Task: estimate the r2SCAN meta-GGA result for Li2FeNiH6 (Fm-3m) (no spin).
Answer: calculated VBM–CBM gap 0.00 eV

Q: What does HSE06 hybrid DFT give for HgBi4P2 (C2/m, No. 12)?
A: The calculated VBM–CBM gap is 0.00 eV.

Measurements on Ag2PbSiS4 (orthorhombic) find a band gap of 1.87 eV.
Q: What does HSE06 hybrid DFT give for Ag2PbSiS4 (Ama2, No. 40)?
A: The calculated VBM–CBM gap is 2.26 eV.

Task: estimate the r2SCAN+rVV10 result for Sb2SiS2F6 (C2, No. 5).
Answer: calculated VBM–CBM gap 2.56 eV

Q: What does r2SCAN meta-GGA give for S2I2 (C2)?
A: The calculated VBM–CBM gap is 1.58 eV.

Q: What does r2SCAN+rVV10 give for LaNb2Si2C (P4/mmm)?
A: The calculated VBM–CBM gap is 0.00 eV.

Task: estimate the r2SCAN+rVV10 result for LaBiO2Te (Cmcm).
Answer: calculated VBM–CBM gap 1.36 eV

Task: estimate the HSE06 hybrid DFT result for Pb5Ta4O15 (R-3m, No. 166).
Answer: calculated VBM–CBM gap 3.38 eV

Task: estimate the HSE06 hybrid DFT result for CaBe2N2 (I4/mcm, No. 140).
Answer: calculated VBM–CBM gap 3.68 eV

Q: What does HSE06 hybrid DFT give for ordered In0.25Ga0.75Se (Pm, No. 6)?
A: The calculated VBM–CBM gap is 1.63 eV.

Q: What does r2SCAN meta-GGA give for Rh3InGeSe2 (R-3m)?
A: The calculated VBM–CBM gap is 0.06 eV.

Task: estimate the HSE06 hybrid DFT result for LaSeBr (Pca21, No. 29).
Answer: calculated VBM–CBM gap 3.10 eV

Q: What does r2SCAN meta-GGA give for LiW2O6 (Immm)?
A: The calculated VBM–CBM gap is 0.00 eV.

Task: estimate the r2SCAN meta-GGA result for CaMgTa2O6 (R3, No. 146).
Answer: calculated VBM–CBM gap 0.00 eV

Experiment gives AgGaO2 (R-3m) a band gap of 2.5 eV (3-layer polytype, powder, diffuse reflectance).
Q: What does DD-r2SCANH with spin-orbit coupling give for 3R-AgGaO2?
A: The calculated VBM–CBM gap is 2.49 eV.

Task: estimate the HSE06 hybrid DFT result for Na2S (P63mc, No. 186).
Answer: calculated VBM–CBM gap 3.16 eV